First-principles data

As measured, ZrO2 (monoclinic, P21/c) has a smallest direct gap of 5.3 eV (electron energy loss spectroscopy). Within r2SCAN0, cubic ZrO2 [Fm-3m] is found to have a calculated minimum vertical gap between the valence and conduction bands of 6.55 eV.
Within G₀W₀@PBE, RbAuCl4 (rubidium tetrachloroaurate) [C2/c] (on the r2SCAN+rVV10 structure) is found to have a calculated minimum vertical gap between the valence and conduction bands of 4.10 eV.
Within HSE06+D3, Ba6Al4(B6O13)(B6O14)(BO3)2 [P-1] is found to have a calculated minimum vertical gap between the valence and conduction bands of 6.40 eV.
In experiments on Bi2Fe4O9 (Pbam), the smallest direct gap is 2.8 eV (film, optical). Within CAM-B3LYP, Bi2Fe4O9 [Pbam] (on the r2SCAN+U structure) is found to have a calculated minimum vertical gap between the valence and conduction bands of 6.68 eV.
Measurements on AgInO2 (R-3m) find a smallest direct gap of 3.0 eV (3-layer polytype, powder, diffuse reflectance). Within G₀W₀@HSE06, delafossite silver indium oxide (on the r2SCAN structure) is found to have a calculated minimum vertical gap between the valence and conduction bands of 3.21 eV.
Rb2Cu2TiS4 [P4_2/mcm] was studied in LDA, where its calculated minimum vertical gap between the valence and conduction bands equals 1.77 eV.
α-boron suboxide was studied in optB88-vdW, where its calculated minimum vertical gap between the valence and conduction bands equals 2.08 eV.
In experiments on OsSi (P213), the band gap is 0.34 eV (direct). Within HSE06 with spin-orbit coupling, B20 osmium monosilicide (on the r2SCAN structure) is found to have a calculated minimum vertical gap between the valence and conduction bands of 0.82 eV.
perovskite rubidium manganese fluoride was studied in HSE06+D3, where its calculated minimum vertical gap between the valence and conduction bands equals 5.57 eV.
As measured, TlSe (I4/mcm) has a smallest direct gap of 0.99 eV (in the basal plane, polarised optical measurement). tetragonal thallium monoselenide [I4/mcm] was studied in HSE06+D3, where its calculated minimum vertical gap between the valence and conduction bands equals 0.91 eV.
Measurements on CaZnOS (P63mc) find a band gap of 3.7 eV (hexagonal). CaZnOS (calcium zinc oxysulfide) [P6_3mc] (on the r2SCAN structure) was studied in CAM-B3LYP, where its calculated minimum vertical gap between the valence and conduction bands equals 6.89 eV.
corundum-type Mg4Nb2O9 was studied in r2SCANh, where its calculated minimum vertical gap between the valence and conduction bands equals 5.08 eV.
Experiment gives Y2O3 (Ia-3) a band gap of 5.6 eV (cubic). Within G₀W₀@r2SCAN, plus r2SCAN's shift by spin-orbit coupling, cubic yttrium oxide [Ia-3] (on the r2SCAN structure) is found to have a calculated minimum vertical gap between the valence and conduction bands of 6.22 eV.
Experimentally, CsErZnSe3 (Cmcm) has an optical gap of 2.56 eV (for the face normal to the 10.9 Å axis, at an unstated temperature, by optical absorption, on a single crystal). Within HISS, CsErZnSe3 [Cmcm] (on the r2SCAN+rVV10 structure) (remark: 4f levels left out) is found to have a calculated minimum vertical gap between the valence and conduction bands of 3.51 eV.
Within revPBE, Sr(NO3)2 (strontium nitrate) [Pa-3] is found to have a calculated minimum vertical gap between the valence and conduction bands of 3.79 eV.
As measured, HgIn2Te4 (I-42m) has a band gap of 0.9 eV (defect stannite, single crystal, 300 K, direct, E perpendicular to c, electroreflectance). Within G₀W₀@r2SCAN, defect stannite HgIn2Te4 (on the r2SCAN+rVV10 structure) is found to have a calculated minimum vertical gap between the valence and conduction bands of 1.34 eV.